Crystal; Space group; Case; Method; Result; measured
CaMg14Zr; #187; -; r2SCAN; "unit-cell parameter a 6.502 Å; length of lattice vector c 10.27 Å"; -
ZrTeS4; #31; As incorporated on the S sublattice (site 1 of 4), 1 of 16 replaced; rev-vdW-DF2; "unit-cell parameter a 3.728 Å; lattice constant b 6.600 Å; length of lattice vector c 11.64 Å; mean dopant-site bond length (CN = 3) 2.781 Å; volume change per atom 0.277 %"; -
Cu2HfTe3; #12; -; PBEsol; "unit-cell parameter a 20.06 Å; lattice constant b 4.009 Å; length of lattice vector c 7.173 Å; D_calc 8.009 g/cm^3; ⟨d_NN⟩ 2.608 Å; β (conventional cell) 98.17 °"; a = 20.188, b = 4.054, c = 7.216 Å (crystal structure determination, on the paper's own axes)
MnFePt3Ni3; Pmmm; -; PBEsol; "unit-cell parameter a 3.657 Å; lattice constant b 3.718 Å; length of lattice vector c 7.457 Å; D_calc 14.28 g/cm^3; ⟨d_NN⟩ 2.557 Å; average distance d_avg from Pt to the 12 nearest atoms 2.634 Å"; -
Y2Pd6B; #123; -; r2SCAN; "unit-cell parameter a 4.275 Å; length of lattice vector c 8.028 Å"; -
PtTa2S4Se2; -; Br incorporated on the Se sublattice in a sheet, 1 of 10 replaced; r2SCAN; "unit-cell parameter a 3.345 Å; lattice constant b 18.50 Å; separation of the outermost nuclei along the surface normal 3.580 Å; mean dopant-site bond length (CN = 3) 2.700 Å; relative variation of the area per atom 0.291 %"; -
Fe5Pt2PdNi2; Pmmm; -; PBEsol; "unit-cell parameter a 2.621 Å; lattice constant b 3.631 Å; length of lattice vector c 13.05 Å; D_calc 11.95 g/cm^3; ⟨d_NN⟩ 2.515 Å; shortest interatomic contact 2.422 Å"; -
lithia; #136; N incorporated on the O sublattice, 1 of 8 replaced; HSE06; "unit-cell parameter a 4.334 Å; length of lattice vector c 3.037 Å; mean dopant-site bond length (CN = 6) 1.981 Å; volume change per atom 2.458 %"; -